| crystal | space group | system | expt. | functional | remark | volume [Å³/atom] |
|---|---|---|---|---|---|---|
| GaAl3As2Bi2 | P3m1 | - | - | DFT-HSE06 | - | 27.3 |
| Nb2O5 | C2/m | - | volume = 14.64 Å³/atom (diffraction) | PET-OMAD-S (machine-learned potential) | doubtful: a label or description may not fit the structure that was computed | 17.9 |
| Ruddlesden-Popper Ba2SnO4 | - | +1.5% uniaxial strain parallel to [100] | unstrained Ba2SnO4 (I4/mmm): volume = 16.17 Å³/atom (diffraction) | DFT-PBEsol | - | 16.3 |
| In2Ga2AsP2Sb | P2 | (100) biaxial strain, ε = -1% | - | MACE-MPA-0 (machine-learned potential) | - | 26.4 |
| Be2SnGeAs4 | I-4 | - | - | DFT-HSE06 | - | 20.9 |
| Ca2HfSe4 | I4/mmm | - | - | DFT-r2SCAN | - | 27.9 |
| NaCdIrH6 | F-43m | - | - | DFT-r2SCAN | - | 9.3 |
| RbAgH2I4 | I222 | - | - | optB88-vdW | - | 34.1 |